DFT results

DFT (r2SCAN) predicts that ordered Ba<sub>0.5</sub>Sr<sub>0.5</sub>FeS<sub>3</sub> (Fm-3m) (remark: doubtful) has an aggregate compressional wave velocity V<sub>P</sub> of 4.906 km s⁻¹, a polycrystalline shear wave velocity of 2.518 km s⁻¹ and a Debye temperature derived from elastic moduli of 304.9 K.
DFT (r2SCAN) gives Li<sub>2</sub>O<sub>4</sub>SiSr (I-42m) an average volume per atom of 11.1 Å^3/atom.
DFT (PBEsol) gives AgAuMgTi (F-43m) a DOS within ~0.2 eV of E<sub>F</sub> of 0.586 states/eV per atom, an avg. Fermi velocity v<sub>F</sub> of 3.752 10⁵ m/s, a VRH shear modulus G of 42.75 GPa, a Hill-averaged Young's modulus of 114.5 GPa, an elastic stiffness coefficient c<sub>11</sub> of 141.4 GPa and an elastic stiffness coefficient c<sub>12</sub> of 106.4 GPa.
HISS predicts that CuLaPdZn (R3m) has a Debye temperature derived from elastic moduli of 236.5 K.
PET-OMAD-S (machine-learned potential) gives Hf<sub>2</sub>Si (I4/mcm) (+2.4% (001) biaxial strain) a minimum optical phonon frequency ω<sub>min</sub> at the Γ point (imaginary modes negative) of 97.46 cm⁻¹.
DFT (PBEsol) predicts that ordered Ga<sub>0.2</sub>Sc<sub>0.8</sub>N (I4/m) (remark: doubtful) has a m<sub>e</sub>* of 0.34 mₑ.
rev-vdW-DF2 predicts that Co<sub>3</sub>Fe<sub>2</sub>Ge (P-3m1) (uniaxial [0001] strain of -3%, laterally clamped) has a net spin moment of 1.62 μB/atom.
DFT-LDA predicts that LuAlBr5Cl (P1) (remark: doubtful: it includes the strain energy of another functional's geometry) has a ΔH<sub>f</sub> of -1.82 eV/atom.
DFT (r2SCAN) predicts that Nb<sub>2</sub>W (P-3m1) has an a-axis length of 4.604 angstrom, a cell parameter along the c axis of 2.799 angstrom, a ρ<sub>calc</sub> of 11.95 g/cm3, an average distance from each atom to its closest neighbor of 2.799 angstrom and an average bond length from Nb to its 14 closest atoms of 2.999 angstrom.
DFT (r2SCAN) gives Ba2SeH2 (I4/mmm) a m<sub>e</sub>* of 0.50 mₑ.
DFT (r2SCAN) predicts that Br<sub>3</sub>PSr<sub>3</sub> (Pm-3m) has a m<sub>e</sub>* of 0.42 mₑ.
hybrid DFT (HSE06) predicts that HfSi3CGe3 (R3m) has a calculated energy band gap of 0.38 eV.
DFT (r2SCAN) predicts that Cd<sub>5</sub>HgS<sub>3</sub>Se<sub>3</sub> (P3m1) has a hole effective mass (harmonic mean over directions) of 0.268 mₑ.
DFT (PBEsol) gives AlCu<sub>2</sub>W (P4mm) a Debye temperature derived from elastic moduli of 375.7 K.
When unstrained Mg (hex, P63/mmc) is measured, the band gap is 0 eV (a metal, no gap). WC predicts that hcp Mg (P63/mmc) (-2.4% uniaxial strain along [11-20]) has a calculated energy band gap of 0.00 eV.
hybrid DFT (HSE06) predicts that AlB<sub>3</sub>N<sub>3</sub>P (R3m) has a DOS within ~0.2 eV of E<sub>F</sub> of 0.034 states/eV per atom, a VRH shear modulus G of 139.2 GPa, a Hill-averaged Young's modulus of 349.3 GPa, an elastic stiffness coefficient c<sub>11</sub> of 418.0 GPa, an elastic stiffness coefficient c<sub>12</sub> of 129.4 GPa and an elastic stiffness coefficient c<sub>13</sub> of 106.5 GPa.
optB86b-vdW predicts that HgSe<sub>2</sub>Sn<sub>2</sub>Te (P3m1) (cell parameters taken from PbSn<sub>2</sub>Se<sub>2</sub>Te) (remark: doubtful: the gap is so narrow that the bands may be crossed or inverted) has a calculated energy band gap of 0.03 eV.
In experiments on unstrained BP (F-43m), the band gap is 2.0 eV (300 K). HISS gives BP (P-6m2) (uniaxial [1-100] strain of -3%, laterally clamped) a calculated energy band gap of 1.20 eV.
DFT-LDA gives ζ′-Au<sub>5</sub>Sn a DOS within ~0.2 eV of E<sub>F</sub> of 0.286 states/eV per atom.
DFT (PBEsol) gives C<sub>4</sub>Ti<sub>7</sub>V (R3m) (remark: doubtful) a phonon-limited basal-plane resistivity at 300 K of 54.33 micro-ohm cm, an e-ph resistivity at 300 K (I ∥ c) of 72.33 micro-ohm cm, a total EPC strength λ of 0.196 and an electron mean free path (EMFP) at 300 K of 7.007 nm.
DFT-LDA gives ordered BaSe<sub>0.75</sub>Te<sub>0.25</sub> (Pmmm) a calculated direct band gap of 1.632 eV.
DFT (r2SCAN) predicts that ScAgSSe (Cm) (-3% biaxial strain in the (010) plane, other dimensions held) has an energy difference ΔE with respect to the unstrained lattice of 20.18 meV atom⁻¹ and a mean in-plane normal stress in the tension-positive convention of -5.418 GPa.
PET-OMat-S (machine-learned potential) gives LaBi4AgS8 (R3m) a minimum optical phonon frequency ω<sub>min</sub> at the Γ point (imaginary modes negative) of 33.96 cm⁻¹.
HSE06+BSE gives MgO<sub>6</sub>SnY<sub>2</sub> (R-3) a refractive index at λ = 589 nm from the Bethe–Salpeter equation of 2.064.